Simulation summary

Crystal & Symmetry & System & lab value & Functional & Remark & Result \\
\hline
rhombohedral ordered Sr0.5Ca0.5BiO3 & #146 & - & - & AM05 & doubtful: it includes the strain energy of another functional's geometry & energy of mixing from CaBiO3 and SrBiO3 in the R3 structure -14.31 meV/atom \\
monoclinic CoGe2I6 & #12 & - & - & LDA & - & net moment 0.33 μB/atom \\
thortveitite-type Sc2Ge2O7 & - & - & - & HSE06 & - & calculated band gap 6.33 eV \\
tetragonal Sc2RhZn & #123 & - & - & AM05 & - & density of states within about 0.2 eV of the Fermi level 0.652 states/eV per atom \\
BaRaTe6 & P-4 & - & - & mBEEF & - & volume 38.2 Å³/atom \\
cubic ordered Sc3Al0.5Ga0.5N & #225 & - & - & PET-OMat-S (machine-learned potential) & without LO-TO splitting & top optical phonon 507 cm-1 \\
CrSi2-type NbGe2 & - & - & - & vdW-DF3-opt1 & - & volume 16.0 Å³/atom \\
CdZn4Te5 & P3m1 & +2% biaxial strain in the (0001) plane, other dimensions held & - & PBEsol & - & calculated band gap 0.80 eV \\
Cu2CrBr6 & R-3 & on the lattice of Cu2MoBr6 & - & PBEsol+DMFT & - & calculated band gap 0.00 eV \\
monoclinic Ti3Nb2AlRu6 & #12 & - & - & HISS & - & density of states within about 0.4 eV of the Fermi level 0.177 states/eV per atom; energy of mixing from TiNbRu2 and TiAlRu2 in the P4/mmm structure -110.3 meV/atom \\
SnS2 & R-3m & +1.6% biaxial strain in the (0001) plane, other dimensions held & unstrained SnS2 (P-3m1): smallest direct gap 2.88 eV (optical measurement) & PBEsol & - & calculated smallest direct gap 1.549 eV \\
HfZr2S2Se4 & P3m1 & - & - & r2SCAN+D3(BJ) & - & energy of formation -1.67 eV/atom \\
monoclinic ordered CuGaSe1.5S0.5 & #5 & - & - & r²SCAN & - & lowest optical phonon at the zone centre (negative if imaginary) 67.12 cm⁻¹ \\
trigonal InSnS3 & #162 & - & - & rVV10 & - & volume 25.4 Å³/atom \\
orthorhombic Y2Ga3N5 & #44 & - & - & PET-MAD-S 1.6 (machine-learned potential) & - & volume 12.7 Å³/atom \\
triclinic ordered Sr0.5Ca0.5Sb2 & #2 & - & - & HISS & doubtful: it relaxed to a cell whose proportions differ from the given one's by over 8% & energy of mixing from SrSb2 and CaSb2 in the P21/m structure 7.535 meV/atom \\
In2SeBr6 & I4/m & - & - & HSE06 & - & density 4.463 g/cm³; mean distance to the nearest neighbour 2.771 Å; lattice constant a 7.362 Å; lattice constant c 10.82 Å; mean distance from In to its 12 nearest neighbours 3.738 Å \\
rhombohedral ordered YTe0.5S0.5 & #160 & - & - & r²SCAN & - & bulk modulus 79 GPa \\
tetragonal ZrTaSi & #139 & - & - & optB88-vdW & - & density of states within about 0.2 eV of the Fermi level 0.520 states/eV per atom \\
KAsF4 & C2 & - & - & r²SCAN & - & mean electronic relative permittivity 2.141; long-wavelength refractive index (mean over directions) 1.463 \\
wolframite InNbO4 & - & +1.5% shear strain between [100] and [010] & - & LAK & - & calculated smallest direct gap 4.132 eV \\
SnZn4Se5 & I-4 & - & - & PBEsol & - & hole mass (harmonic mean over directions) 0.855 m_e; shear modulus (Hill average) 6.87 GPa; Young's modulus (Hill average) 19.80 GPa; elastic constant C11 64.63 GPa; elastic constant C12 50.80 GPa \\
rhombohedral CsAcSeTe & #160 & - & - & PBEsol & - & static permittivity 12.1 \\
tetragonal LaScAl2 & #123 & - & - & PBEsol & - & resistivity times mean free path, ρλ (mean over directions) 18.74 10⁻¹⁶ Ω m²; resistivity times mean free path, ρλ (in the basal plane) 17.33 10⁻¹⁶ Ω m²; resistivity times mean free path, ρλ (along c) 22.37 10⁻¹⁶ Ω m²; Poisson's ratio (Hill average) 0.259 \\